Simulation summary

crystal & symmetry & case & method & remark & result & experiment \\
\hline
Li₂AgPb & F4̄3m, No. 216 & (110) slab, 4.7 Å thick film & GGA-PBEsol & - & surface energy 0.67 J/m² & - \\
SnGe₄Se₂Te₃ & Cm, No. 8 & - & LDA & doubtful: the gap is so narrow that the bands may be inverted & mean electron mass 0.11 electron masses & - \\
SbVTe₄ & Pmn2₁, No. 31 & - & PET-OMAD-S (machine-learned potential) & - & energy of formation -0.05 eV per atom & - \\
GeSi₃H & - & atomically thin sheet & GGA-PBEsol & - & lattice constant a 3.869 Å; lattice constant b 6.685 Å; height between the outermost atoms 13.49 Å & - \\
BiSb3Se3Te3 & P1 & - & LAK & - & theoretical gap between filled and empty levels 0.140 eV & - \\
Cu2Sb-type MnAlGe & - & (100) slab, 9.7 Å thick film & rev-vdW-DF2 & - & work function 4.75 eV & - \\
TiP-type ZrAs & - & - & GGA-PBEsol & - & volume 19.9 Å³ per atom & volume 20.16 Å³/atom (diffraction) \\
TlBi2 & P6/mmm & neutral Bi vacancy, 36-atom cell & GGA-PBE & - & mean outward shift of the defect site's first shell of neighbours -0.029 Å; largest shift of a host atom 0.161 Å & - \\
LiCa₄GaAs₄ & Cm, No. 8 & (010) slab, 8.5 Å thick film & PBE+D3(BJ) & - & electron affinity 3.35 eV & - \\
Hf₆ZrSnO₁₆ & Amm2, No. 38 & - & GGA-PBEsol & doubtful: the reference from which the result counts may be unsound & energy of mixing from Hf3ZrO8 and Hf3SnO8 in the I-42m structure 3.597 meV/atom & - \\
CdHgZnS₃ & Cm, No. 8 & - & GGA-PBE & - & volume 24.2 Å³ per atom & - \\
Li₂AuGa & F4̄3m, No. 216 & (110) slab, 8.7 Å thick film & r²SCAN & - & density of states within about 0.2 eV of the Fermi level 0.243 states/eV per atom & - \\
bcc Fe & - & Hᵢ⁰, 32-atom supercell, referenced to the pure elements & GGA-PBEsol & - & defect formation energy 0.19 eV & - \\
TiMoN2 & P-3m1 & - & GGA-PBEsol & - & energy of formation -1.20 eV per atom & - \\
Cs₂AuCuO₂ & C2/m, No. 12 & (010) slab, 11.6 Å thick film & r²SCAN & - & ionization potential 2.29 eV & - \\
YInGe₂O₇ & C2, No. 5 & - & MACE-MPA-0 (machine-learned potential) & - & bulk modulus 120 GPa & - \\
Li₂TaNbO₆ & R3, No. 146 & Li(Ta)⁰, 40-atom simulation cell & GGA-PBEsol & - & net spin moment of the cell 4 μB; largest spin moment on one atom 0.776 μB & - \\
LaGaO₃ & Imma, No. 74 & Ga(La)⁰, 30-atom supercell, referenced to the pure elements & r²SCAN & - & defect formation energy 6.66 eV & - \\
NaLiO & F4̄3m, No. 216 & - & GGA-PBEsol & - & volume 11.4 Å³ per atom & - \\
Ga₂Al₃Sb₅ & Cm, No. 8 & Ge(Sb) (site 1 of 5), substituted fraction x = 1/15 & PET-OMat-S (machine-learned potential) & - & substitution energy 0.46 eV & - \\
W3MoO12 & P4 & neutral W vacancy (site 3 of 3), 32-atom cell, from the pure elements & GGA-PBE & doubtful: it includes the strain energy of another functional's geometry & defect formation energy 16.63 eV & - \\
BaSrTi₂O₆ & R3m, No. 160 & - & r²SCAN & - & energy of formation -3.43 eV per atom & - \\
CuPt-ordered GaAlAs₂ & - & (112̄0) slab, 12.1 Å thick film & HSE06@PBE & - & electron affinity 3.94 eV & - \\
InGa₄AlP₆ & P3m1, No. 156 & - & GGA-PBE & - & lattice constant a 3.933 Å; lattice constant c 19.47 Å & - \\
AlIn₂Ga₂P₃As₂ & Cm, No. 8 & - & GGA-PBE & - & volume 24.0 Å³ per atom & - \\
AgCuAl2 & P4mm & (110) surface, 7.9 Å film & PBE+D3 & doubtful: it includes the strain energy of another functional's geometry & surface energy 1.48 J/m² & - \\
Ga₅AlP₆ & P3m1, No. 156 & Sn(Ga) (site 3 of 5), 6.67% Sn substitution & r²SCAN & - & theoretical gap between filled and empty levels 0.000 eV & - \\
SnSiGe₂ & R3m, No. 160 & Al(Sn), +3% (0001) biaxial strain ({111} of the parent cubic lattice), 1 out of 7 replaced & GGA-PBE & doubtful & substitution energy 0.20 eV & - \\
GeCrTe₃ & R3̄, No. 148 & atomically thin sheet, 2 ML & LDA & - & electron affinity 4.92 eV & - \\
WCoAl & P3₁12, No. 151 & (0001) slab, 4.3 Å thick film & LDA & - & work function 4.78 eV & - \\
Nb₄C₃N & Pm3̄m, No. 221 & - & PET-OMat-S (machine-learned potential) & - & energy of formation -0.63 eV per atom & - \\
HfZr₂Se₆ & C2/m, No. 12 & - & GGA-PBEsol & doubtful: the gap is so narrow that the bands may be crossed or inverted & theoretical smallest direct gap 0.350 eV & - \\